Calculated properties

[PBE] CdCl2, nanosheet: mean distance to the nearest neighbour = 2.670 Å, height between the outermost atoms = 2.876 Å, lattice constant a = 3.896 Å, mean distance from the Cl site to its 3 nearest neighbours = 2.670 Å
[SevenNet-0 (machine-learned potential)] Sb2Se2Te, sheet, +1.6% biaxial strain in its plane: energy relative to the unstrained cell = 2.730 meV/atom, mean in-plane stress, positive in tension = 0.895 N/m
[PBEsol] HfSiC2 [R3m] (remark: doubtful): mean electron mass = 0.43 m_e
[TPSS] MgCuO2 [R-3m]: calculated band gap = 0.00 eV
[PBE] TiTaNbN3 [C2/m] (remark: doubtful: it includes the strain energy of another functional's geometry): energy relative to the Imm2 order = 1.652 meV/atom
[PBEsol] Ag3In [P-3m1], +2.4% biaxial strain in the (0001) plane: lowest optical phonon at the zone centre (negative if imaginary) = 51.97 cm⁻¹
[PBE] MgTiO3 [I4/mcm]: volume = 10.6 Å³/atom; vs lab value: MgTiO3 (R-3): volume 10.25 Å³/atom (diffraction)
[PET-MAD-S 1.6 (machine-learned potential)] CdMg4Se5 [I-4m2]: energy of formation = -1.33 eV/atom
[SevenNet-0 (machine-learned potential)] InGaScAlS6 [R3]: shear modulus (Hill average) = 24.88 GPa, Young's modulus (Hill average) = 67.36 GPa, elastic constant C11 = 119.8 GPa, elastic constant C12 = 69.50 GPa, elastic constant C13 = 51.23 GPa, elastic constant C33 = 111.6 GPa
[LDA] Na3MoI6 [Fm-3m], at 15 GPa: density of states within about 0.2 eV of the Fermi level = 0.594 states/eV per atom
[HSE06] MgCd2ZnO4 [P3m1], +1.2% biaxial strain in the (10-10) plane: calculated band gap = 1.46 eV
[r2SCAN] GeSi11 [P3m1]: mean electron mass = 0.28 m_e
[PBEsol] LiAuAsCl [Pmmn]: energy of formation = -0.71 eV/atom
[MACE-MPA-0 (machine-learned potential)] PtCdInZn [P4mm]: bulk modulus = 86 GPa
[PBEsol] TiNbCo4Al2 [Pmm2]: lattice constant a = 3.649 Å, lattice constant b = 3.843 Å, lattice constant c = 7.154 Å, density = 7.125 g/cm³, mean distance to the nearest neighbour = 2.472 Å
[r2SCAN+D3(BJ)-ATM] Mo2SSe3 [P-6m2]: calculated band gap = 0.66 eV
[PBEsol] CaAl2HfO6 [R32]: energy of formation = -3.11 eV/atom
[PBEsol] HfPtSe4 [P2/m], +2% biaxial strain in the (100) plane, other dimensions held (remark: doubtful: the gap is so narrow that the bands may be crossed or inverted): calculated smallest direct gap = 0.501 eV
[PBEsol] SrSnBi2 [I4/mmm], +0.8% uniaxial strain along [110]: calculated band gap = 0.00 eV
[PBEsol] Co2Ni3Si10 [R-3m], -0.8% biaxial strain in the (0001) plane: strain normal to the (0001) plane = 0.531 %
[SevenNet-0 (machine-learned potential)] NbPtSe2Te2 [Pm] (remark: doubtful: it includes the strain energy of another functional's geometry): energy of formation = -0.46 eV/atom
[PBE] IrCuAl [Imma], at 12 GPa: density of states within about 0.2 eV of the Fermi level = 0.525 states/eV per atom
[rev-vdW-DF2] CuSn5O6 [P4mm], +1.2% biaxial strain in the (001) plane: lattice constant a = 3.888 Å, lattice constant c = 13.77 Å, density = 6.008 g/cm³, mean distance to the nearest neighbour = 2.184 Å, shortest distance from O to its first shell of neighbours = 1.971 Å, longest distance from O to its first shell of neighbours = 2.275 Å
[PBE] MgGeO2 [P4mm]: calculated band gap = 1.45 eV